First-principles data

alpha-cristobalite SiO2 in P43212 by MACE-MPA-0 (machine-learned potential) -> formation energy from the elements -3.0 eV per atom; vs expt.: formation enthalpy -216.9 kcal/mol, or -3.135 eV/atom (α-cristobalite, 298 K)
cubic V6AlSb in Pm-3 by PBEsol -> formation energy from the elements -0.1 eV per atom
orthorhombic NaGe3P3 in Pmc21, biaxially strained by -2% in the (001) plane by PBE -> cell parameter a 3.597 Å, unit-cell parameter b 8.331 Å, unit-cell edge length c 10.72 Å, density 3.452 g/cm3, mean nearest-neighbor separation 2.450 Å, shortest P–neighbor distance in the first coordination shell 2.349 Å; vs expt.: NaGe3P3 (Pmc21): a = 3.628, b = 8.407, c = 10.332 Å (93 K, diffraction, on the paper's own axes)
CoNiCuAl3 in Cmcm, at 3 GPa by PBEsol -> mean density of states in a window of roughly ±0.4 eV centred on EF 0.478 states/eV per atom
trigonal YScGaN3 in P3m1 by revPBE -> effective mass of electrons 0.36 m_0
AlB2-type NbB2 in P6/mmm, +1.5% [1-100] uniaxial strain by PBEsol -> mean density of states in a window of roughly ±0.2 eV centred on EF 0.326 states/eV per atom, avg. Fermi velocity vF 8.262 10⁵ m/s, energy relative to the unstrained structure 3.433 meV/atom, stress along the uniaxial loading direction (positive for tension) 7.661 GPa
24R-SiC, +2.4% [1-100] uniaxial strain by Tersoff (force field) -> volume per atom 11 Å³/atom; vs expt.: unstrained SiC (24-layer polytype, R3m): volume 10.37 Å³/atom (diffraction)
hexagonal Cd2In2O5 in P63/mmc by MACE-MPA-0 (machine-learned potential) -> formation energy from the elements -1.4 eV per atom